| Formula | Symmetry | Case | lab value | Theory | Remark | Result |
|---|---|---|---|---|---|---|
| hexagonal CW | P6̄m2 | - | - | BEEF-vdW | - | density of states within about 0.4 eV of the Fermi level 0.159 states/eV per atom |
| Au₃Cu₂ | C2/m | - | - | PET-MAD-S 1.6 (machine-learned potential) | - | bulk modulus 128 GPa |
| ordered GeSe₀.₅Te₀.₅ | Pmc2₁ | 2D form, 2 layers | - | MS1 | doubtful | electron affinity 3.55 eV |
| Mo₈TaTi₃(001) surface | Immm | 9.5 Å film | - | HSE06 hybrid DFT | - | calculated band gap 0.00 eV |
| MgCdSSe | Cm | - | - | DFT (PBEsol) | - | volume 25.3 Å³/atom |
| TiSe2 | P-3c1 | sheet, 2 layers | TiSe2 (P-3c1): band gap 0.09 eV (film, 3 layers, 10 K, ARPES) | HSE06+D3(BJ) | doubtful | calculated smallest direct gap 0.289 eV |
| IrLaSn₃ | I4mm | - | - | DFT (PBEsol) | - | formation energy -0.60 eV/atom |
| O₃SrZr(010) surface | C2/c | 10.0 Å film | - | MS-B86bl | - | electron affinity 1.68 eV |
| Cr₃Mn₂O₁₆VW₂ | Imm2 | - | - | DFT (PBEsol) | not the ground state | formation energy -2.06 eV/atom |
| BiLaO₃(100) surface | Pnma | 9.7 Å film | - | BEEF-vdW | doubtful: it includes the strain energy of another functional's geometry | surface energy 0.73 J/m2 |
| Cs2CdSnCl6 | Fm-3m | Br substituting for Cl, 1 in 18 | - | DFT (PBEsol) | - | substitution energy 0.29 eV |
| ZnV2O4 | I41/amd | Cd substituting for Zn, 1 in 4 | - | SOGGA | not the ground state; doubtful: it includes the strain energy of another functional's geometry | substitution energy 1.18 eV |
| M'-O₄TaY | P2/c | Sb substitutional on Ta (Sb_Ta), 1 in 4 | - | r2SCAN+D3(BJ)-ATM | - | substitution energy 5.65 eV |
| In₂Sc₃Te₆ | C2/m | Bi substitutional on In (Bi_In), 1 in 6 | - | r2SCAN meta-GGA | - | lattice constant a 7.295 Å; lattice constant b 12.63 Å; lattice constant c 8.005 Å; mean distance from the doped site to its 6 nearest neighbours 3.170 Å; change in volume per atom 1.193 % |
| Hf₂S₄Se₂Ta | C2/m | 2D form, 1 layer | - | r2SCAN+D3(BJ) | - | formation energy -1.44 eV/atom |
| ordered Mg₀.₃₇₅Zn₀.₆₂₅O | R3m | neutral Zn-site vacancy (V_Zn) (site 2 of 5), 48-atom cell, from the pure elements | - | optB86b-vdW | doubtful: it includes the strain energy of another functional's geometry | formation energy 5.78 eV |